Simulation summary

compound, space group, system, method, theoretical smallest valence-to-conduction band gap at the same k-point [eV], experiment
InTe, -, sheet, HSE06@PBE, 1.952, -
SrZrN₂, "P4/nmm, No. 129", under 20 GPa pressure, LDA, 0.928, -
Cd₂MgS₃, "I-4m2, No. 119", -, WC, 1.610, -
GaBS2, P-6m2, -, HSE06@PBE, 3.460, -
Sr₂AlNbO₆, "P4/mmm, No. 123", in the Sr₂ScNbO₆ lattice, PBE, 1.295, -
InAlP₂, "P3m1, No. 156", -, HSE06@PBE, 2.422, "Al0.5In0.5P (alloy, F-43m): smallest direct gap = 2.69 eV (film, 5 K)"
Ga2InP3, P3m1, "-2.25% biaxial strain in the (0001) plane, other dimensions held", PBEsol, 1.118, -
Bi₃Sb₃SeS₂Te₆, -, "isolated sheet, ε_biax = -1.6% in plane", PBE+D3(BJ), 1.060, -
Li₂ClBr, "R-3m, No. 166", -, GW (G0W0 from PBE), 7.363, -
Zn₂Al₂O₅, "P6₃/mmc, No. 194", -, PBEsol, 2.070, -
CaMg₂Sb₂, "P-3m1, No. 164", in the CaMg₂Bi₂ lattice, HSE06@PBE, 1.934, -
RuSbS, P21/c, "+1.5% uniaxial strain along [010], other dimensions held", HSE06@PBE, 1.783, -
wurtzite-derived ZnSiN₂, -, "uniaxial ε_[100] = +1.5%, ε⊥ = 0", HSE06@PBE, 5.126, -
Pb₈SSe₇, "Amm2, No. 38", -1% uniaxial strain parallel to [100], r2SCAN+rVV10, 0.508, -
In6Ga2Se5S3, Pm, -2.4% biaxial strain in the (001) plane, r2SCAN+D3(BJ), 1.427, -
Cd₄GeS₆, "Cc, No. 9", in the Cd₄SiS₆ lattice, LDA, 1.198, unstrained Cd4GeS6 (Cc): band gap = 2.52 eV
Al₄PAs₃, "P3m1, No. 156", -, HSE06@PBE, 2.453, -
NaLaHf₂O₆, "P4/mmm, No. 123", under 12 GPa pressure, PBEsol, 3.680, -
α-GeS, -, (100) in-plane biaxial strain of +1%, LDA, 1.267, "unstrained GeS (Pnma): smallest direct gap = 1.6 eV (single crystal, room-temperature absorption)"
InGa₃Se₄, "P3m1, No. 156", -1.2% uniaxial strain parallel to [11-20], revPBE+D3(BJ), 0.651, -
defect stannite ZnIn2Se4, I-42m, -, HSE06@PBE, 1.563, "ZnIn2Se4 (I-42m): band gap = 1.82 eV (film, 293 K, optical absorption)"
YSc2InN4, I-4m2, -, GW (G0W0 from PBE), 1.554, -
Pb4Sn2S4TeSe, Amm2, "+1% biaxial strain in the (001) plane, other dimensions held", PBE, 0.862, -
Pb2SeSO6, Pm, +2% biaxial strain in the (010) plane, HSE06@PBE, 4.122, -